Calculations on CoHgPb4 (I422) with revTPSS yield an average volume per atom of 24.6 Å³/atom.
Calculations on Ti$_{5}$Ge$_{3}$ (P6$_{3}$/mcm, No. 193) (-1.5% [0001] uniaxial strain) with SevenNet-0 (machine-learned potential) yield a strain energy per atom of 1.545 meV per atom and a stress along the uniaxial loading direction (positive for tension) of -2.033 GPa.
With DFT-PBE, we obtain for grattarolaite (Fe3PO7) (R3m) (+2.4% biaxial strain in the (0001) plane) (remark: not the ground state) a relative change in the (0001) interplanar spacing of -2.359 %.
With DFT-r2SCAN, we obtain for TiTaRu2 (P4/mmm) a density of states within about 0.2 eV of the Fermi energy of 0.724 states/eV per atom and a mean magnitude of the group velocity on the Fermi surface of 3.130 10⁵ m/s.
With PBE0@PBE, we obtain for CuPt-ordered GaP$_{0.5}$As$_{0.5}$ (R3m, No. 160) (uniaxially strained by +2% along [11$\bar{2}$0], zero transverse strain) a calculated band gap of 1.90 eV. In the lab, unstrained GaP0.5As0.5 (alloy, F-43m) shows a band gap of 2.05 eV.
Calculations on Al3PAs2 (I-4m2) with DFT-PBEsol (remark: doubtful) yield an average electron effective mass of 0.32 m_e.
Calculations on rock-salt TiC (Fm-3m) with DFT-PBE yield a formation energy per atom of -0.88 eV atom⁻¹. In experiments on it, the formation enthalpy is -185 kJ/mol (NaCl type, 298 K).
Calculations on BST50 (Fm$\bar{3}$m, No. 225) (uniaxially strained by +1% along [110], zero transverse strain) with DFT-PBE yield a strain energy per atom of 1.145 meV per atom and a stress along the uniaxial loading direction (positive for tension) of 3.034 GPa.
With DFT (LDA), we obtain for Cs2NaYF6 (Fm-3m) (remark: without LO-TO splitting) a highest-frequency Γ mode without LO–TO splitting of 494 cm⁻¹. As measured, Cs2NaYF6 (Fm-3m) has a highest zone-centre phonon of 468 cm⁻¹.
With DFT-PBEsol, we obtain for collapsed tetragonal Ca122 (I4/mmm, No. 139) a density of states within about 0.2 eV of the Fermi energy of 0.481 states/eV per atom, a direction-averaged Drude plasma frequency of 3.187 eV, a Drude plasma frequency for light polarized in the basal plane of 2.811 eV, a ħω_p,c of 3.829 eV, a direction-averaged ρλ of 18.50 10⁻¹⁶ Ω m² and a product of resistivity and electron mean free path in the ab plane of 22.65 10⁻¹⁶ Ω m². Measurements on it find a plasma energy of 1.86 eV (single crystal, in the basal plane, 300 K, ab-plane reflectance).
Calculations on δ-AuSn (P63/mmc) with DFT-r2SCAN yield an average volume per atom of 23.0 Å³/atom. Measurements on it find a volume of 22.35 Å³/atom (diffraction).
With DFT-PBE, we obtain for CuCo2AuSn2 (P-3m1) a density of states within about 0.2 eV of the Fermi energy of 0.735 states/eV per atom.
With PBE+D3(BJ), we obtain for InGaSe2Te (R3m) a formation energy per atom of -0.36 eV atom⁻¹.
Calculations on NaTi4Ni3O12 (Im-3) with DFT-r2SCAN yield a maximum spin magnetic moment on a single atom of 1.460 Bohr magnetons.
With DFT-PBE, we obtain for Na$_{2}$HCl (R$\bar{3}$m, No. 166) (biaxially strained by -0.5% in the (10$\bar{1}$0) plane) a lattice parameter a of 3.782 angstrom, a c-axis lattice parameter of 18.41 angstrom, a density of 1.809 g/cm³, a nearest-neighbor distance averaged over all atoms of 2.610 angstrom, a shortest center-to-vertex distance in the Na coordination polyhedron of 2.557 angstrom and a longest Na bond length in the first coordination shell of 2.772 angstrom.
With DFT-PBEsol, we obtain for zinc-blende ZnS (F-43m) (-2% uniaxial strain along [111]) an average volume per atom of 19.0 Å³/atom. In experiments on unstrained ZnS (F-43m), the volume is 19.84 Å³/atom (diffraction).
Calculations on L12 SiNi$_{3}$ with DFT-PBEsol yield a density of 8.173 g/cm³, a nearest-neighbor distance averaged over all atoms of 2.448 angstrom, a lattice parameter a of 3.462 angstrom and a ⟨d⟩ from the Si site to its 12 NNs of 2.448 angstrom. When it is measured, the density is 7.91 g/cm³ (X-ray) and a = 3.5 Å (L1_2).
With PBE+D3(BJ), we obtain for 2H-tungsten diselenide (+1% [1$\bar{1}$00] uniaxial strain) an average transverse strain of -0.162 %.
With PBE+D4, we obtain for ordered In$_{0.5}$Ga$_{0.5}$Se (R3m, No. 160) (remark: without LO-TO splitting) a highest-frequency Γ mode without LO–TO splitting of 268 cm⁻¹.
With DFT-PBE, we obtain for Ta3Fe2Ge (Fd-3m) a maximum spin magnetic moment on a single atom of 0.560 Bohr magnetons.
Calculations on Sn$_{2}$Ge$_{2}$SeTe$_{3}$ (Cm, No. 8) (-1.5% [001] uniaxial strain) with GLLB-SC yield a calculated band gap of 0.50 eV.
With PET-OMat-S (machine-learned potential), we obtain for NiCu2 (Fm-3m) a polycrystalline longitudinal sound velocity of 4.388 km/s, a S-wave velocity of the polycrystalline material of 1.647 km/s and a θ$_{D}$^el of 233.3 K.
Calculations on rhombohedral barium titanium oxide with WC yield an average electron effective mass of 0.89 m_e. When BaTiO3 (P4mm) is measured, the electron mass is 6.5 m_e (n-type).
Calculations on ordered Cd$_{0.5}$Hg$_{0.5}$S (P3m1, No. 156) with DFT-PBEsol yield a lattice parameter a of 4.150 angstrom, a c-axis lattice parameter of 6.750 angstrom, a density of 6.220 g/cm³, a nearest-neighbor distance averaged over all atoms of 2.534 angstrom, a shortest center-to-vertex distance in the S coordination polyhedron of 2.528 angstrom and a longest S bond length in the first coordination shell of 2.552 angstrom.